{"compound": "Fe3CoPd2", "space_group": "C2/m", "method": "PBEsol+DMFT", "calculated band gap E_g [eV]": 0.00}
{"compound": "TaWZr2C4", "space_group": "R-3m", "method": "WC", "calculated band gap E_g [eV]": 0.00}
{"compound": "PrRhNiSnSb", "space_group": "P4/nmm", "method": "WC", "calculated band gap E_g [eV]": 0.00}
{"compound": "Ge₂NbTa₂Zr", "space_group": "P4mm", "method": "v2-sregTM", "calculated band gap E_g [eV]": 0.00}
{"compound": "Mg3Pb3Cu4In4", "space_group": "Cm", "system": "Cm order with 88% unlike pairs", "method": "r2SCAN", "calculated band gap E_g [eV]": 0.00}
{"compound": "strontium orthostannate (Sr₂SnO₄)", "space_group": "P4₂/ncm", "system": "uniaxially strained by -0.5% along [001]", "method": "HSE06", "calculated band gap E_g [eV]": 4.63, "experiment": "unstrained Sr2SnO4 (Cmce): optical gap = 4.6 eV (roughly, at an unstated temperature, by optical absorption)"}
{"compound": "Co₃PdPt₂", "space_group": "Amm2", "system": "alternating spin-up and spin-down (110) planes", "method": "HSE06", "calculated band gap E_g [eV]": 0.00}
{"compound": "Cs₆NbS₈Ta", "space_group": "P-43m", "method": "HSE06", "calculated band gap E_g [eV]": 3.51}
{"compound": "C₅Ti₂WZr₂", "space_group": "R-3m", "method": "HSE06", "calculated band gap E_g [eV]": 0.00}
{"compound": "Y3RuPb3Ge2", "space_group": "P-62m", "system": "on the lattice of Y3RuGa3Ge2", "method": "optB88-vdW", "calculated band gap E_g [eV]": 0.00}
{"compound": "Br₄Cl₂Ge₃", "space_group": "P-3m1", "system": "+3.6% isotropic strain within the (0001) plane", "method": "r2SCAN+rVV10", "calculated band gap E_g [eV]": 2.32}
{"compound": "Ge₃NiS₄", "space_group": "Pmmm", "method": "mBEEF", "calculated band gap E_g [eV]": 0.00}
{"compound": "hexagonal diamond Si", "space_group": "P63/mmc", "system": "+0.75% shear strain between [0001] and [1-100]", "method": "PBEsol", "calculated band gap E_g [eV]": 0.30, "experiment": "unstrained Si (4-layer polytype, P63/mmc): band gap = 1.2 eV (optical transmission)"}
{"compound": "Al₃As₅In₄N₂", "space_group": "R3m", "system": "using the In₄Ga₃N₂As₅ cell parameters", "method": "PBEsol", "calculated band gap E_g [eV]": 0.00}
{"compound": "arsenic trioxide (As₂O₃)", "space_group": "P2₁/m", "method": "HSE06+D3(BJ)", "calculated band gap E_g [eV]": 4.86, "experiment": "As2O3 (phase not stated): band gap = 4.0 eV (approximate value)"}
{"compound": "Si₂Sn₃", "space_group": "R-3m", "system": "-2% isotropic strain within the (0001) plane", "method": "PBEsol", "calculated band gap E_g [eV]": 0.00}
{"compound": "Al", "space_group": "Im-3m", "system": "at 5 GPa", "method": "HSEsol", "calculated band gap E_g [eV]": 0.00, "experiment": "Al (Fm-3m) at ambient pressure: band gap = 0 eV (a metal, no gap)"}
{"compound": "C₅Hf₂Si₂W", "space_group": "R3m", "method": "SG4", "calculated band gap E_g [eV]": 0.00}
{"compound": "C₃H₃N₃S₃", "space_group": "P-1", "system": "1 GPa", "method": "HSE06+D3(BJ)", "calculated band gap E_g [eV]": 2.91}
{"compound": "BaC₆Ta₄", "space_group": "P4/mmm", "system": "using the BaTa₄O₆ cell parameters", "method": "PBEsol", "calculated band gap E_g [eV]": 0.00}
{"compound": "cesium copper tribromide (CsCuBr₃)", "space_group": "I4/mmm", "system": "uniaxially strained by +1.6% along [001]", "method": "HSE06", "calculated band gap E_g [eV]": 0.73, "experiment": "unstrained CsCuBr3 (orthorhombic, face-sharing octahedral dimers, C2221): band gap = 1.8 eV (powder, 300 K, diffuse reflectance UV-Vis)"}
{"compound": "copper nitride (Cu₃N)", "space_group": "Pm-3m", "system": "+0.8% isotropic strain within the (110) plane", "method": "HSE06", "calculated band gap E_g [eV]": 0.88, "experiment": "unstrained Cu3N (Pm-3m): band gap = 1.75 eV"}
{"compound": "Cl₂HY", "space_group": "P6₃/mmc", "system": "uniaxially strained by -0.5% along [1-100]", "method": "DD-RSH-CAM", "calculated band gap E_g [eV]": 6.62}
{"compound": "HgSe₂Sn", "space_group": "Cm", "method": "HSE06", "calculated band gap E_g [eV]": 0.00}
{"compound": "IrPt2PdSi4", "space_group": "Pm", "system": "-2.4% uniaxial strain along [001], other dimensions held", "method": "PBEsol", "calculated band gap E_g [eV]": 0.00}
{"compound": "CrMo₂N₅W₂", "space_group": "P-6m2", "system": "P3m1 site ordering, fraction of unlike pairs = 18%", "method": "r2SCAN", "calculated band gap E_g [eV]": 0.00}
{"compound": "Cr7S8", "space_group": "C2/m", "method": "HSE06", "remark": "not the ground state", "calculated band gap E_g [eV]": 0.00}
{"compound": "Se₈TiZr₃", "space_group": "Cmmm", "method": "BEEF-vdW", "calculated band gap E_g [eV]": 0.00}
{"compound": "CuAuLi8", "space_group": "I41/a", "system": "+1% biaxial strain in the (001) plane", "method": "HSE06", "calculated band gap E_g [eV]": 0.00}
{"compound": "Cd₄Se₅TeZn₂", "space_group": "P3m1", "method": "HSE06", "calculated band gap E_g [eV]": 0.77}
{"compound": "O₆Pb₂ScTa", "space_group": "P2₁/c", "method": "HSE06", "calculated band gap E_g [eV]": 3.60}
{"compound": "EuHgPb", "space_group": "P63mc", "method": "HISS", "calculated band gap E_g [eV]": 0.00}